SrPtP in P-6m2 / DFT (PBEsol) (remark: without LO-TO splitting) / highest zone-center phonon frequency 318 cm-1
RbKAuAs in Ama2 / HSEsol+SOC (remark: without LO-TO splitting) / highest zone-center phonon frequency 221 cm-1
Pt5SiAs in P4/mmm, at the lattice parameters of Ni5SiAs / r2SCAN meta-GGA (remark: without LO-TO splitting) / highest zone-center phonon frequency 451 cm-1
CdSnS2 in P4/mmm, at the lattice parameters of CdPbS2 / DFT (PBEsol) (remark: without LO-TO splitting) / highest zone-center phonon frequency 175 cm-1
CsClF6 in R-3, biaxially strained by +1.6% in the (0001) plane / r2SCAN meta-GGA (remark: without LO-TO splitting) / highest zone-center phonon frequency 580 cm-1
CdS in P42/mnm, uniaxial strain ∥ [110]: -2.4% / DFT (PBEsol) (remark: without LO-TO splitting) / highest zone-center phonon frequency 314 cm-1; vs measured: CdS (F-43m): highest zone-centre phonon = 246 cm⁻¹ (film, 4.1 nm, 100 K, in situ resonant Raman)
KNaCu2Se2 in P-3m1, biaxially strained by -2% in the (0001) plane / r2SCAN meta-GGA (remark: without LO-TO splitting) / highest zone-center phonon frequency 229 cm-1
K2RbBiF6 in R3 / r2SCAN meta-GGA (remark: without LO-TO splitting) / highest zone-center phonon frequency 426 cm-1
Si2C3 in I-4m2, under 10 GPa pressure / r2SCAN meta-GGA (remark: without LO-TO splitting) / highest zone-center phonon frequency 1067 cm-1
BiGaO2S in P4mm / DFT (PBEsol) (remark: without LO-TO splitting) / highest zone-center phonon frequency 509 cm-1
Ru2Al3 in I4/mmm, uniaxial strain ∥ [100]: -1% / HSE06 hybrid DFT (remark: without LO-TO splitting) / highest zone-center phonon frequency 420 cm-1
Ca2CdZn3Te6 in P3m1 / DFT-LDA (remark: without LO-TO splitting) / highest zone-center phonon frequency 252 cm-1